Calculations on ReCu2Cl6 (R-3) with rSCAN (remark: not the ground state) yield a total magnetic moment per atom of 0.33 μ_B/atom.

With PBEsol+U, we obtain for tetragonal K3Mn2Cl7 (potassium manganese chloride) (I4/mmm, no. 139) a total magnetic moment per atom of 0.83 μ_B/atom.

Calculations on tetragonal Al3FeCo2Ni2 intermetallic (I4mm, no. 107) with LDA yield a total magnetic moment per atom of 0.58 μ_B/atom.

With PBE+U, we obtain for monoclinic MgCrF5 (magnesium chromium fluoride) (C2/c, no. 15) a total magnetic moment per atom of 0.43 μ_B/atom.

Calculations on rhombohedral AuVO2 (gold vanadium oxide) (R-3m, no. 166) with LDA yield a total magnetic moment per atom of 0.23 μ_B/atom.

With LDA (VWN), we obtain for hexagonal WReS4 (tungsten rhenium sulfide) (P-6m2, no. 187) a total magnetic moment per atom of 0.05 μ_B/atom.

With revTPSS, we obtain for tetragonal La2MnFeSi2 (lanthanum manganese iron silicide) (P-4m2, no. 115) a total magnetic moment per atom of 0.35 μ_B/atom.

With PBE+U, we obtain for La4Ni3O10 (I4/mmm) a total magnetic moment per atom of 0.23 μ_B/atom.

With LDA, we obtain for cubic FeGa intermetallic (Pm-3m, no. 221) (in the RuGa lattice) a total magnetic moment per atom of 0.39 μ_B/atom.

Calculations on hexagonal RhCu intermetallic (P-6m2, no. 187) with PW91 yield a total magnetic moment per atom of 0.15 μ_B/atom.

With PBE+U, we obtain for cubic SrMn3Ni4O12 (strontium manganese nickel oxide) (Im-3, no. 204) a total magnetic moment per atom of 0.75 μ_B/atom.

With r2SCAN+rVV10, we obtain for orthorhombic Fe2CoNi intermetallic (Pmm2, no. 25) (under +3.6% shear between [001] and [010]) a total magnetic moment per atom of 1.96 μ_B/atom.

With HSEsol, we obtain for CoNi3O4 (Cmmm) (+3% uniaxial strain along [001]) a total magnetic moment per atom of 1.12 μ_B/atom.

Calculations on sidorenkite (Na3MnCPO7) with mBJ yield a total magnetic moment per atom of 0.38 μ_B/atom.

With r2SCAN, we obtain for TiNiTl (P-62m) a total magnetic moment per atom of 0.25 μ_B/atom.

Calculations on orthorhombic RbMn3F10 (rubidium manganese fluoride) (Pmma, no. 51) with PBE+U yield a total magnetic moment per atom of 0.86 μ_B/atom.

With PBE, we obtain for orthorhombic Lu5Ni2Cd4 intermetallic (Pbam, no. 55) a total magnetic moment per atom of 0.00 μ_B/atom.

Calculations on orthorhombic KBiRu2O6 (potassium bismuth ruthenium oxide) (Imm2, no. 44) (-3% strain applied along the [001] axis) with PBEsol yield a total magnetic moment per atom of 0.31 μ_B/atom.

Calculations on tetragonal EuCuC4 (europium copper carbide) (I4/mmm, no. 139) with PBE+U yield a total magnetic moment per atom of 1.15 μ_B/atom.

With PBE, we obtain for GdCo5 (P6/mmm) (-1.5% uniaxial strain along [0001]) a total magnetic moment per atom of 2.34 μ_B/atom. Experimentally, unstrained GdCo5 (P6/mmm) has a saturation moment per atom of 0.2 μB.

With PBE+U, we obtain for cubic cobalt ferrite (Fd-3m, no. 227) ((001) biaxial strain, ε = -1%) a total magnetic moment per atom of 1.86 μ_B/atom. As measured, unstrained CoFe2O4 (spinel, Fd-3m) has a saturation moment per atom of 0.529 μB (0 K).

With PBE, we obtain for orthorhombic Ni3Fe intermetallic (Pmmn, no. 59) (under biaxial strain of +3% in the (001) plane, other dimensions fixed) a total magnetic moment per atom of 1.18 μ_B/atom. In the lab, unstrained Ni3Fe (Cu3Au type, Pm-3m) shows a saturation moment per atom of 1.2 μB (0 K, ordered state).

Calculations on a sheet of CoBr2 (+0.8% uniaxial strain along a shortest lattice vector) with PBEsol yield a total magnetic moment per atom of 1.00 μ_B/atom.

With TPSS, we obtain for tetragonal Pb2NbRuO6 (lead niobium ruthenium oxide) (P4/mmm, no. 123) a total magnetic moment per atom of 0.11 μ_B/atom.